Simulation summary

## InBN2 [Cm]
vdW-DF-cx results
density of states within about 0.2 eV of the Fermi level: 0.032 states/eV per atom

## C49 HfSi2 [Cmcm]
DFT-r2SCAN results
density of states within about 0.2 eV of the Fermi level: 0.233 states/eV per atom

## ordered SnSi1.5Ge0.5C2 [R3m]
DFT (LDA) results
density of states within about 0.2 eV of the Fermi level: 0.185 states/eV per atom

## FeNbO2Se2 [Cmmm], on the lattice of AlNbO2Se2
DFT-PBEsol results
remark: doubtful
density of states within about 0.2 eV of the Fermi level: 0.559 states/eV per atom

## LaAg [Pm-3m]
DFT (LDA) results
density of states within about 0.2 eV of the Fermi level: 1.040 states/eV per atom
mean Fermi velocity: 4.871 10⁵ m/s

## Mo3CrN4 [P-3m1], +0.8% uniaxial strain along [1-100]
DFT-r2SCAN results
density of states within about 0.2 eV of the Fermi level: 0.567 states/eV per atom
energy relative to the unstrained cell: 0.969 meV/atom
uniaxial stress, positive in tension: 3.933 GPa

## rock-salt TiN [Fm-3m]
PW91 results
density of states within about 0.2 eV of the Fermi level: 0.425 states/eV per atom
mean Fermi velocity: 7.007 10⁵ m/s

## TiWCo3Al3 [R-3m]
SCAN results
density of states within about 0.2 eV of the Fermi level: 0.538 states/eV per atom
spin polarisation near the Fermi level: -23.88 %
largest spin moment on one atom: 1.654 μB

## ε-TiH2 [I4/mmm]
DFT-r2SCAN results
density of states within about 0.2 eV of the Fermi level: 0.328 states/eV per atom
mean Fermi velocity: 2.812 10⁵ m/s

## GeGa2Te4 [R3m]
rev-vdW-DF2 results
density of states within about 0.2 eV of the Fermi level: 0.298 states/eV per atom

## TiTaO4 [R-3m]
revPBE results
density of states within about 0.2 eV of the Fermi level: 0.675 states/eV per atom
spin polarisation near the Fermi level: 95.46 %
largest spin moment on one atom: 0.764 μB

## SiSn [Ama2]
DFT-PBEsol results
density of states within about 0.2 eV of the Fermi level: 0.104 states/eV per atom

## Y2C2IBr, sheet, +3% uniaxial strain in its plane, at right angles to a shortest lattice vector, other dimensions held
DFT-PBE results
remark: doubtful: the k-mesh, or the interpolation on it, may be too coarse
density of states within about 0.2 eV of the Fermi level: 0.332 states/eV per atom

## B2NP [P-3m1], external pressure of 2 GPa
rVV10 results
density of states within about 0.2 eV of the Fermi level: 0.097 states/eV per atom

## ordered CuSe0.25Te0.75 [P4mm]
rev-vdW-DF2 results
density of states within about 0.2 eV of the Fermi level: 0.546 states/eV per atom

## Nb2CAs MAX phase [P63/mmc], +2.4% biaxial strain in the (0001) plane
WC results
density of states within about 0.2 eV of the Fermi level: 0.332 states/eV per atom

## Fe7Ni [P4/mmm]
DFT-PBE results
density of states within about 0.2 eV of the Fermi level: 1.101 states/eV per atom
spin polarisation near the Fermi level: -17.42 %
largest spin moment on one atom: 2.686 μB

## Ba2RuSnO6 [P4/mmm]
DFT-PBE results
remark: not the ground state
density of states within about 0.2 eV of the Fermi level: 0.322 states/eV per atom

## RhPd [P4/mmm], uniaxially strained by -1.2% along [110]
SCAN results
density of states within about 0.2 eV of the Fermi level: 1.629 states/eV per atom
mean Fermi velocity: 3.800 10⁵ m/s
energy relative to the unstrained cell: 1.500 meV/atom
uniaxial stress, positive in tension: -2.415 GPa

## body-centered tetragonal indium, external pressure of 2 GPa
DFT-PBE results
density of states within about 0.2 eV of the Fermi level: 0.455 states/eV per atom
mean Fermi velocity: 14.86 10⁵ m/s
Drude plasma energy (mean over directions): 10.51 eV
Drude plasma energy (in the basal plane): 10.66 eV
Drude plasma energy (along c): 10.21 eV
resistivity times mean free path, ρλ (mean over directions): 7.119 10⁻¹⁶ Ω m²
measured: In (I4/mmm) at ambient pressure: plasma energy = 10.9 eV (unrestricted Drude plus two-Lorentz fit)

## TaNb2C3 [P-3m1], +3.6% [0001] uniaxial strain, lateral dimensions fixed
DFT-PBE results
density of states within about 0.2 eV of the Fermi level: 0.356 states/eV per atom
energy relative to the unstrained cell: 23.29 meV/atom
uniaxial stress, positive in tension: 18.00 GPa

## alpha-tungsten monoboride, (001) plane strained biaxially by +1.6%
DFT-PBEsol results
density of states within about 0.2 eV of the Fermi level: 0.306 states/eV per atom
energy relative to the unstrained cell: 9.785 meV/atom
mean in-plane stress, positive in tension: 9.674 GPa

## CdGe2HfO5 [P3m1], on the lattice of ZnGe2HfO5
DFT (LDA) results
density of states within about 0.2 eV of the Fermi level: 0.117 states/eV per atom

## Si4C3Ge [P3m1], external pressure of 1.5 GPa
DFT (LDA) results
density of states within about 0.2 eV of the Fermi level: 0.222 states/eV per atom